Simulation summary

Calculations on cubic GaSb with SevenNet-l3i5 (machine-learned potential) yield an empirically estimated Vickers hardness of 2.564 GPa, a longitudinal sound velocity v$_{l}$ (polycrystalline) of 2.950 km s⁻¹, an isotropic aggregate V$_{S}$ of 1.770 km s⁻¹ and a Debye temperature Θ$_{D}$ from the average sound velocity of 189.0 K. When it is measured, the hardness is 450 kgf/mm² (zincblende), the longitudinal speed of sound is 4.26 km/s (298 K), the transverse speed of sound is 2.52 km/s and the Debye temperature is 265 K.

Calculations on diamond-cubic Ge with PBEsol yield an empirically estimated Vickers hardness of 6.921 GPa, a longitudinal sound velocity v$_{l}$ (polycrystalline) of 4.964 km s⁻¹, an isotropic aggregate V$_{S}$ of 2.967 km s⁻¹ and a Debye temperature Θ$_{D}$ from the average sound velocity of 342.9 K. Experiment gives it a Knoop hardness of 780 kgf/mm² (diamond, 300 K), a longitudinal speed of sound of 5400 m/s, or 5.4 km/s, a transverse speed of sound of 3.2 km/s (cubic) and a Debye temperature of 373 K (compiled low-temperature limit).